We ran DFT-LDA on rock-salt SnSe [Fm-3m] and found that its mean atomic volume is 25.6 A^3/atom. Experimentally, it has a volume of 27.27 Å³/atom (diffraction).
When rhombohedral ordered AlP0.5As0.5 [R3m] (6 GPa) is calculated with DFT-LDA, the mean atomic volume is 19.9 A^3/atom.
We ran DFT (PBE) on monoclinic Cu4SiCO6 [C2] (8 GPa) and found that its longest C bond length in the first coordination shell is 1.311 Å and its (V − V0)/V0 is -14.14 %.
We ran r2SCAN meta-GGA on orthorhombic ordered AlTe0.5S0.5 [Fmmm] (3 GPa) and found that its length of lattice vector a is 6.191 Å, its b is 10.78 Å, its c lattice constant is 11.19 Å, its density is 3.800 g cm⁻³, its mean nearest-neighbour (NN) spacing is 2.548 Å and its distance from sulfur to the closest atom in its first coordination shell is 2.246 Å.
When a sheet of VSeTe is calculated with DFT (PBE) (remark: without LO-TO splitting), the highest optical phonon frequency at Γ is 319 cm⁻¹.
When hexagonal diamond Si [P63/mmc] (+4.5% biaxial strain in the (0001) plane) is calculated with optB86b-vdW (remark: doubtful: the gap is so narrow that the bands may be inverted), the conduction-band effective mass is 0.14 m₀. In experiments on unstrained Si (phase not stated), the electron mass is 0.19 m_e (lowest value of the anisotropic mass).
We ran PET-OMat-S (machine-learned potential) on rhombohedral LiFe6Ge4 [R-3m] (-1.5% (0001) biaxial strain) and found that its total energy per atom referenced to zero strain is 5.539 meV atom⁻¹ and its average of the two in-plane principal stresses (tension taken as positive) is -4.778 GPa.
When Na2CdSiO4 [C2221] is calculated with MACE-MPA-0 (machine-learned potential), the mean atomic volume is 14.8 A^3/atom.